First-principles data

MgY2Te4 (space group P-6m2), +1% biaxial strain in the (0001) plane | r2SCAN | volume: 41.0 Å³ per atom
MgZnSiO4 (space group Imma), +1.6% biaxial strain in the (001) plane | PBEsol | volume: 10.0 Å³ per atom
ordered Hf0.25Ti0.75O2 (space group #71), (001) biaxial strain, ε = +1.5% | PET-OMat-S (machine-learned potential) | volume: 11.5 Å³ per atom
ZrO2 (space group #137), (110) biaxial strain, ε = -3.6% | MACE-MPA-0 (machine-learned potential) | volume: 11.1 Å³ per atom [experiment: unstrained ZrO2 (P42/nmc): volume 11.13 Å³/atom (diffraction)]